DFT results

Crystal & Symmetry & Functional & Volume [Å^3/atom] & observed \\
\hline
USi2 & I41/amd & GGA-PBEsol & 17.3 & volume 18.14 Å³/atom (diffraction) \\
Cu$_2$Ni$_5$PdPt$_4$ & I4mm & GGA-PBEsol & 12.6 & - \\
Mg$_2$N$_3$Ta & C2/c & SevenNet-0 (machine-learned potential) & 12.6 & - \\
Fe$_2$Ge$_3$Nb$_2$Sc$_2$Si & Cm & r2SCAN meta-GGA & 15.8 & - \\